Task: estimate the DFT (r2SCAN) result for ZrWC₂ (P6̄m2).
Answer: bulk modulus 275 GPa

Task: estimate the SevenNet-0 (machine-learned potential) result for CsKH6HfO6 (R3).
Answer: bulk modulus 29 GPa

Q: What does DFT (LDA) give for β-LiPb?
A: The bulk modulus is 41 GPa.

Q: What does DFT (LDA) give for ordered Ga₀.₅Al₀.₅As₀.₇₅Sb₀.₂₅ (Pm)?
A: The bulk modulus is 69 GPa.

Task: estimate the PET-MAD-S 1.6+D3(BJ) (machine-learned potential) result for BaCd2CSe (P3m1).
Answer: bulk modulus 59 GPa

Q: What does MACE-MPA-0 (machine-learned potential) give for ordered Mg₀.₅Hg₀.₅Te (P3m1)?
A: The bulk modulus is 34 GPa.

Task: estimate the DFT (r2SCAN) result for Au (gold).
Answer: bulk modulus 154 GPa
Experiment gives it a bulk modulus of 173.2 GPa (300 K).

Q: What does PET-MAD-S 1.6 (machine-learned potential) give for Ba₂CaWSe₆ (I4/m)?
A: The bulk modulus is 51 GPa.

Q: What does DFT (r2SCAN) give for Cs₂NaYCl₆ (dicesium sodium yttrium hexachloride) (Fm3̄m)?
A: The bulk modulus is 22 GPa.

Task: estimate the SevenNet-l3i5 (machine-learned potential) result for ordered AlAs₀.₅Sb₀.₅ (P3m1).
Answer: bulk modulus 54 GPa

Task: estimate the PET-OMat-S+D3(BJ) (machine-learned potential) result for epsilon-indium(II) selenide.
Answer: bulk modulus 29 GPa
Experiment gives InSe (3-layer polytype, R3m) a bulk modulus of 24 GPa (single crystal, single-crystal X-ray diffraction under pressure).

Q: What does DFT-PBEsol give for Li7SbO6 (R3)?
A: The bulk modulus is 93 GPa.

Task: estimate the DFT-PBE result for wurtzite boron monophosphide.
Answer: bulk modulus 162 GPa
When BP (F-43m) is measured, the bulk modulus is 169 GPa.

Q: What does PET-OMat-S (machine-learned potential) give for CeFeCoGe₂ (I4̄m2)?
A: The bulk modulus is 113 GPa.

Q: What does MACE-MPA-0 (machine-learned potential) give for ordered CuIn₀.₅Al₀.₅S₂ (P3̄m1)?
A: The bulk modulus is 63 GPa.

Task: estimate the MACE-MPA-0 (machine-learned potential) result for ordered Ta₀.₅Nb₀.₅VO₅ (Pm).
Answer: bulk modulus 113 GPa